| crystal | space group | case | method | calculated smallest direct gap [eV] | measured |
|---|---|---|---|---|---|
| ordered AlP<sub>0.5</sub>Sb<sub>0.5</sub> | P3m1, trigonal | same cell size and shape as Ga<sub>2</sub>PSb | revTPSS | 0.488 | - |
| cubic CdCl<sub>3</sub>Cs | - | biaxially strained by +3% in the (001) plane | GGA-PBEsol | 2.070 | unstrained CdCl3Cs (P63/mmc): optical gap = 4.75 eV (optical absorption) |
| LaO<sub>6</sub>SbTi | P312, trigonal | - | r2SCAN meta-GGA | 3.463 | - |
| GeO<sub>4</sub>Ti | Cmmm, orthorhombic | 5 GPa | GW (G₀W₀@PBEsol) | 3.033 | - |
| strontium zirconium titanium oxide (Sr<sub>2</sub>ZrTiO<sub>6</sub>) | Pmna, orthorhombic | same cell size and shape as Sr<sub>2</sub>HfZrO<sub>6</sub> | revTPSS | 1.999 | - |
| strontium calcium oxide (Sr<sub>2</sub>CaO<sub>3</sub>) | P-3m1, trigonal | biaxially strained by -1.2% in the (0001) plane | HSEsol | 4.977 | - |
| cubic BaTiO3 | Pm-3m | - | PBEsol0 | 3.864 | band gap = 3.41 eV (thermal gap from high-temperature equilibrium conductivity (above 600 C), conductivity minimum vs PO2) |
| magnesium indium aluminum oxide (MgInAlO<sub>4</sub>) | R3m, rhombohedral | uniaxially strained by +2% along [1-100] | HSE06+D4 | 4.208 | - |